Calculated properties

When Cs₂Cd₂Cl₃I₃ (space group P-4m2) is calculated with PBE, the volume per atom is 37 A^3/atom.
When Si7C3 (space group Imm2) (at 8 GPa) is calculated with GFN1-xTB (tight binding), the volume per atom is 15 A^3/atom.
We ran r2SCAN on BaAl₄ (space group I4/mmm) ((001) plane strained biaxially by +4.5%) and found that its volume per atom is 25 A^3/atom.
We ran r2SCAN on half-Heusler MnPdSb and found that its volume per atom is 20 A^3/atom. Measurements on it find a volume of 20.16 Å³/atom (diffraction).
When RbAsF6 (space group R-3) (-1.6% uniaxial strain along [0001]) is calculated with MACE-MPA-0 (machine-learned potential), the volume per atom is 18 A^3/atom.
When ordered Zr₀.₅Ti₀.₅O₂ (space group Pmma) is calculated with rigid-ion Morse (force field), the volume per atom is 13 A^3/atom.
We ran rVV10 on InB₃N₄ (space group Imm2) and found that its volume per atom is 11 A^3/atom.
We ran MACE-MPA-0 (machine-learned potential) on Ba₂ZnTeO₆ (space group Fm-3m) and found that its volume per atom is 14 A^3/atom.
When ordered AlP₀.₅As₀.₅ (space group R3m) (-3% uniaxial deformation along [0001]) is calculated with PBE, the volume per atom is 22 A^3/atom.
When CdGeN2 (space group R3m) (at 12 GPa) is calculated with PBEsol, the volume per atom is 12 A^3/atom.
When SnMoSTe₃ (space group P3m1) is calculated with rev-vdW-DF2, the volume per atom is 26 A^3/atom.
We ran CHGNet 0.3.0 (machine-learned potential) on chalcopyrite AgGaS₂ (space group I-42d) and found that its volume per atom is 22 A^3/atom. Experimentally, it has a volume of 21.30 Å³/atom (diffraction).
When CuIn₂ (space group Amm2) is calculated with PBEsol, the volume per atom is 21 A^3/atom.
We ran PBEsol on BaSrZrTiO6 (space group Pmm2) (-2.4% uniaxial strain along [001]) and found that its volume per atom is 13 A^3/atom.
When Rb₂MoO₄ (space group C2/m) (+2% uniaxial deformation along [100]) is calculated with PBE, the volume per atom is 22 A^3/atom. Experimentally, unstrained Rb2MoO4 (C2/m) has a volume of 20.24 Å³/atom (diffraction).
We ran PBEsol on Cs₂CuPBr₆ (space group P4/mmm) and found that its volume per atom is 28 A^3/atom.
We ran MACE-MPA-0 (machine-learned potential) on PdNiSi₂ (space group Pmn2₁) (-1% uniaxial deformation along [001]) and found that its volume per atom is 13 A^3/atom.
When trigonal Se (space group P3₂21) is calculated with WC (remark: doubtful: it relaxed to a cell whose proportions differ from the given one's by over 8%), the volume per atom is 24 A^3/atom. In the lab, it shows a volume of 27.26 Å³/atom (diffraction).
We ran PET-OMat-S (machine-learned potential) on Mn3Co2Ni (space group P4/mmm) and found that its volume per atom is 12 A^3/atom.
We ran EAM (force field) on TiTa₃Co₈ (space group P-4m2) and found that its volume per atom is 13 A^3/atom.
When CaYb (space group Pmmn) (-1.5% uniaxial strain along [100]) is calculated with PET-OMat-S (machine-learned potential) (remark: doubtful: it relaxed to a cell whose proportions differ from the given one's by over 8%), the volume per atom is 35 A^3/atom.
When chalcopyrite AgInSe₂ is calculated with PBE+D3, the volume per atom is 28 A^3/atom. When it is measured, the volume is 27.27 Å³/atom (diffraction).
We ran revPBE on galena (PbS) (+1.2% uniaxial deformation along [001]) and found that its volume per atom is 28 A^3/atom. In the lab, unstrained PbS (Fm-3m) shows a volume of 26.06 Å³/atom (250 K, diffraction).
When LuAlO₃ (space group C2/m) is calculated with MACE-MPA-0 (machine-learned potential), the volume per atom is 11 A^3/atom.